Simulation summary

1. trigonal ScInCu₂O₄ (space group P3̄m1, #164), (1,1) superlattice: PET-MAD-S 1.6 (machine-learned potential) mean lattice thermal conductivity at 300 K 17.50 W/(m K), lattice thermal conductivity across the c axis at 300 K 16.39 W/(m K), lattice thermal conductivity along the c axis at 300 K 19.72 W/(m K), mean lattice thermal conductivity at 300 K with a single isotope of each element 17.88 W/(m K)
2. hexagonal Ti₂NbC₂Si (space group P6̄m2, #187): PET-MAD-S 1.6 (machine-learned potential) elastic constant C44 163.6 GPa, Poisson's ratio (Hill average) 0.248, longitudinal speed of sound in a polycrystal 7.964 km/s, transverse speed of sound in a polycrystal 4.609 km/s, elastic Debye temperature 658.8 K
3. tetragonal LiTi₂Ir₃ (space group P4/mmm, #123): SevenNet-l3i5 (machine-learned potential) (remark: without LO-TO splitting) top optical phonon 559 cm⁻¹
4. La2InGaO6 (space group R-3): r2SCAN-L (remark: doubtful: the cell isn't fully relaxed) volume 13.0 Å³ per atom
5. orthorhombic V₆Pd₂CuAu (space group Amm2, #38): r²SCAN mean distance from Au to its 14 nearest neighbours 2.844 Å
6. tetragonal tantalum phosphide (space group I4₁md, #109), (001) biaxial strain, ε = -1.6%: GGA-PBEsol (remark: without LO-TO splitting) top optical phonon 414 cm⁻¹ [measured: unstrained TaP (I41md): highest zone-centre phonon 411 cm⁻¹ (single crystal, Raman at room temperature)]
7. MgZn2Cd2Te5 (space group P1): r²SCAN mean electron mass 0.13 electron masses
8. tetragonal ordered Sn₀.₂₅Ge₀.₅Si₀.₂₅Te₂ (space group P4̄, #81): LAK (remark: doubtful: it includes the strain energy of another functional's geometry) energy of formation -0.01 eV per atom